DFT results

Task: estimate the LDA result for orthorhombic ordered GaP0.25As0.25Sb0.5 (Pmm2) (uniaxial [010] strain of +1.5%).
Answer: cell volume per atom 24.4 Å³/atom

Task: estimate the HSE12+SOC result for SrCa5Se6 (C2/m).
Answer: cell volume per atom 27.0 Å³/atom

Q: What does Stillinger-Weber (force field) give for CdZn5S4Te2 (Cm)?
A: The cell volume per atom is 23.6 Å³/atom.

Q: What does MACE-MPA-0 (machine-learned potential) give for Y2CuZnAs2O2 (P-4m2)?
A: The cell volume per atom is 16.7 Å³/atom.

Task: estimate the SCAN result for trigonal AgMgNaF6 (P312).
Answer: cell volume per atom 12.8 Å³/atom

Task: estimate the PBEsol result for hexagonal ruthenium monoboride (RuB) (P-6m2).
Answer: cell volume per atom 9.9 Å³/atom

Task: estimate the PBEsol result for LN-type zinc metatitanate (biaxially strained by +1.5% in the (0001) plane).
Answer: cell volume per atom 10.3 Å³/atom

Task: estimate the MACE-MPA-0 (machine-learned potential) result for CdZnSn2As4 (I-4) (at 4.5 GPa).
Answer: cell volume per atom 25.9 Å³/atom

Task: estimate the MACE-MPA-0 (machine-learned potential) result for tetragonal Ga2SbBi (I-42d).
Answer: cell volume per atom 31.2 Å³/atom

Task: estimate the r²SCAN result for cubic Zr2Sc2O7 (Fd-3m).
Answer: cell volume per atom 12.1 Å³/atom

Q: What does HISS+SOC give for Li3Te (Pm-3m)?
A: The cell volume per atom is 18.2 Å³/atom.

Task: estimate the PBEsol result for Sc3CuO6 (P-1) (+1.5% biaxial strain in the (010) plane).
Answer: cell volume per atom 10.9 Å³/atom

Task: estimate the HSE06 result for rhombohedral Zr2BTe (R-3m).
Answer: cell volume per atom 19.3 Å³/atom

Task: estimate the r2SCAN+D3(BJ) result for fluorite-type SrCl2 (Fm-3m) (-1.6% uniaxial strain along [110]).
Answer: cell volume per atom 27.9 Å³/atom
When unstrained SrCl2 (Fm-3m) is measured, the volume is 28.30 Å³/atom (diffraction).

Task: estimate the r2SCAN+D3(BJ) result for Ca2Ga2S5 (P-3m1).
Answer: cell volume per atom 22.4 Å³/atom

Task: estimate the r²SCAN result for cubic MoTiNb2 (Fm-3m).
Answer: cell volume per atom 17.0 Å³/atom

Q: What does r²SCAN give for tetragonal MnLiCsTe2 (I-4m2) (biaxially strained by +0.8% in the (001) plane) (remark: not the ground state)?
A: The cell volume per atom is 33.4 Å³/atom.

Q: What does HSE06 give for orthorhombic ZrHf2N (Cmmm) (uniaxial [010] strain of -1.2%)?
A: The cell volume per atom is 17.6 Å³/atom.

Task: estimate the r2SCAN+D3(BJ)-ATM result for rhombohedral ordered Sr0.5Ca0.5TiO3 (R3).
Answer: cell volume per atom 12.5 Å³/atom

Q: What does WC give for Ga5AlP4As2 (P3m1) (-2% uniaxial strain along [11-20])?
A: The cell volume per atom is 21.3 Å³/atom.

Task: estimate the rVV10 result for SO2Cl2 (Fdd2) (at 2 GPa).
Answer: cell volume per atom 18.6 Å³/atom

Task: estimate the PBEsol result for MnGaGe (Fmmm).
Answer: cell volume per atom 14.4 Å³/atom

Q: What does rev-vdW-DF2 give for tetragonal CuPd2Fe (P4/mmm)?
A: The cell volume per atom is 13.5 Å³/atom.

Task: estimate the r²SCAN result for trigonal In6As5N (P31m).
Answer: cell volume per atom 25.8 Å³/atom

Task: estimate the r2SCAN+D4 result for quicklime (CaO).
Answer: cell volume per atom 13.7 Å³/atom
In experiments on it, the volume is 13.94 Å³/atom (298 K, diffraction).

Q: What does PET-OMAD-S (machine-learned potential) give for orthorhombic ordered Ca0.5Ba0.5TiO3 (Amm2)?
A: The cell volume per atom is 12.4 Å³/atom.

Task: estimate the LDA result for cubic niobium monoxide (NbO) (Pm-3m) (uniaxial [111] strain of +1%).
Answer: cell volume per atom 12.4 Å³/atom
Measurements on unstrained NbO (Pm-3m) find a volume of 12.44 Å³/atom (diffraction).

Task: estimate the PBEsol result for tetragonal Ni2Fe3 (I4/mmm).
Answer: cell volume per atom 10.8 Å³/atom

Q: What does PET-OMat-S (machine-learned potential) give for monoclinic WYN3 (Pm) (biaxially strained by -1.2% in the (001) plane)?
A: The cell volume per atom is 15.3 Å³/atom.

Task: estimate the PET-OMAD-S (machine-learned potential) result for LiCaRuGa3 (R3m) (+0.75% biaxial strain in the (0001) plane).
Answer: cell volume per atom 17.3 Å³/atom

Q: What does PET-OMat-S (machine-learned potential) give for tetragonal PtGdMgGe2 (I-4m2)?
A: The cell volume per atom is 19.4 Å³/atom.

Q: What does SOGGA give for orthorhombic Rh6W2MoMg3 (Cmmm)?
A: The cell volume per atom is 14.5 Å³/atom.